kesterite-type copper zinc germanium selenide, under biaxial strain of -3% in the (100) plane by PBE+D3 → computed bandgap 0.2 eV [experiment: unstrained Cu2ZnGeSe4 (I-4): band gap 1.38 eV (powder, diffuse reflectance)]